First-principles data

| Crystal | Symmetry | System | Functional | Remark | ΔHf [eV atom⁻¹] | observed |
|---|---|---|---|---|---|---|
| titanium aluminide | P-6m2, hexagonal | - | MACE-MPA-0 (machine-learned potential) | - | -0.26 | TiAl (P4/mmm): formation enthalpy = -75 kJ/mol (298 K) |
| LuCu2Li | Fm-3m, cubic | - | vdW-DF-cx | - | -0.03 | - |
| Si2N2O | Imm2 | - | SevenNet-l3i5 (machine-learned potential) | - | -1.64 | Si2N2O (Cmc21): formation enthalpy = -888 kJ/mol (powder, 298.15 K, Knudsen-cell mass spectrometry) |
| YCo3Ga2 | P6/mmm, hexagonal | - | DFT (PBE) | - | -0.37 | - |
| ordered HgS0.5Se0.5 | R3m, rhombohedral | - | PBE+D3(BJ) | - | -0.22 | - |
| Ag2SiO3 | Cmcm | - | DFT (PBE) | - | -1.37 | - |
| LaCeB8C4 | I4/mmm, tetragonal | - | DFT-LDA | - | 0.00 | - |
| ordered Ga0.5Al1.5O3 | R-3, rhombohedral | R-3 order with 50% unlike pairs | SevenNet-0+D3(BJ) (machine-learned potential) | - | -2.83 | - |
| IrCu5 | C2/m | - | vdW-DF | - | 0.05 | - |
| δ′-dititanium nitride | - | - | rev-vdW-DF2 | doubtful: it includes the strain energy of another functional's geometry | -1.46 | Ti2N (P42/mnm): formation enthalpy = -397.4 kJ/mol (handbook value quoted as experimental) |
| Ta2NbCN2 | Cm, monoclinic | Cm order with 56% unlike pairs | DFT (r2SCAN) | doubtful: it includes the strain energy of another functional's geometry | -1.05 | - |
| Zr3HfS8 | P-4m2 | - | SevenNet-l3i5 (machine-learned potential) | - | -1.33 | - |
| Ba2Ag2CTe | P-6m2, hexagonal | - | PW91 | doubtful: it includes the strain energy of another functional's geometry | -0.06 | - |
| ordered Ge0.625Si0.375 | P3m1, trigonal | - | PET-OMAD-S (machine-learned potential) | - | 0.01 | - |
| In3Al2As4Bi | R3m, rhombohedral | - | rSCAN | doubtful: it includes the strain energy of another functional's geometry | -0.32 | - |
| Ge2V2Te5 | P-3m1, trigonal | - | PET-OMat-S (machine-learned potential) | doubtful: it includes the strain energy of another functional's geometry | -0.11 | - |
| silver indium telluride | P4/mmm, tetragonal | - | DFT (PBE) | - | -0.15 | AgInTe2 (I-42d): formation enthalpy = -123 kJ/mol |
| VPt2S6 | C2/m, monoclinic | - | DFT-LDA | doubtful: it includes the strain energy of another functional's geometry | -0.62 | - |
| ordered Zr0.5Ti0.5O2 | P-4m2, tetragonal | - | DFT (PBE) | doubtful: it includes the strain energy of another functional's geometry | -3.10 | ZrTiO4 (Pbcn): formation enthalpy = -2024.1 kJ/mol (298 K) |
| magnesium metatitanate | Pm-3m, cubic | - | DFT (r2SCAN) | doubtful: it includes the strain energy of another functional's geometry | -2.77 | MgTiO3 (R-3): formation enthalpy = -1570 kJ/mol (298 K, Kubaschewski's thermochemical tables) |
| AgB | P63/mmc, hexagonal | - | optB88-vdW | - | 0.42 | - |
| Co3In2 | P-3m1, trigonal | - | SevenNet-0 (machine-learned potential) | not the ground state | 0.19 | - |
| bismuth antimonide | R3m, rhombohedral | - | DFT (PBEsol) | - | -0.01 | - |
| TlAu3S2 | C2/m, monoclinic | - | DFT (PBE) | - | -0.08 | - |